| Crystal | Space group | System | Functional | Result | observed |
|---|---|---|---|---|---|
| ordered Zr0.25Ti0.75PdSn | P-43m | - | r²SCANh | calculated energy band gap 0.96 eV | - |
| Nb2VSi6 | C222 | (001)-oriented surface, film thickness 19.5 Å | PET-OMat-S (machine-learned potential) | surface energy σ 1.86 J m⁻² | - |
| CsCl-type ScAg | - | - | AM05 | mean density of states in a window of roughly ±0.4 eV centred on E_F 0.981 states/eV per atom | - |
| shcherbinaite (V2O5) | - | 2D slab, 2-layer | LDA | calculated smallest direct gap 2.013 eV | bulk V2O5 (Pmmn): smallest direct gap 2.3 eV (powder, diffuse reflectance) |
| Mg2CeLa | Fm-3m | (110)-oriented surface, film thickness 5.4 Å | LDA | calculated energy band gap 0.00 eV | - |
| ordered W0.5Mo0.5Se2 | P-6m2 | Ta incorporated on the W sublattice (Ta(W)), 1 of 4 replaced | r²SCAN+D3(BJ) | cell parameter a 3.324 Å; c-axis length 12.93 Å; avg. dopant–NN distance (6 neighbors) 2.559 Å; ΔV/V (per-atom volumes) 0.591 % | - |
| CoAl4 | I4/m | (001)-oriented surface, film thickness 7.5 Å | optB88-vdW | electron work function 3.98 eV | - |
| LaNiZn | P-62m | (10-10)-oriented surface, film thickness 6.2 Å | PBE | electron work function 2.08 eV | - |
| ordered Sn2.5Ge0.5C2 | Cm | neutral Sn-site vacancy (V(Sn)) (site 5 of 5), 30 atoms/cell | LDA | mean density of states in a window of roughly ±0.4 eV centred on E_F 0.256 states/eV per atom | - |
| HfSnS2Se2 | Pm | 2D slab, 2-layer | SevenNet-0+D3(BJ) (machine-learned potential) | cleavage energy E_cl 0.35 J m⁻² | - |
| ordered Ba0.5Sr0.5Zr0.5Ti0.5O3 | Pmmm | - | rigid-ion Morse (force field) | mean atomic volume 13.5 Å3/atom | - |
| ordered In0.5Al0.5P | R3m | (11-20)-oriented surface, film thickness 6.0 Å | LDA | surface energy σ 0.94 J m⁻² | - |
| HfSSe | P3m1 | sheet, 1 layer | PBE0@PBE | calculated energy band gap 2.23 eV | - |
| 1T-TiSe2 | - | neutral Se-site vacancy (V(Se)), 27 atoms/cell | PBE+D3(BJ) | average outward movement of the atoms coordinating the defect site 0.284 Å; maximum host-atom displacement Δr_max 0.286 Å | - |
| Fe3CoPt5Ni3 | P2/m | Al incorporated on the Fe sublattice (Al(Fe)) (next to 2 Co, 4 Ni and 6 Pt), 16.7% Al substitution | PBE | cell parameter a 5.308 Å; lattice constant b 3.809 Å; c-axis length 8.257 Å; avg. dopant–NN distance (12 neighbors) 2.673 Å; ΔV/V (per-atom volumes) 0.091 % | - |
| ordered TaW0.5Mo0.5C2 | C2 | S incorporated on the C sublattice (S(C)) (next to 2 Mo, 3 Ta and 1 W), 1 of 12 replaced | r2SCAN | mean density of states in a window of roughly ±0.4 eV centred on E_F 0.419 states/eV per atom | - |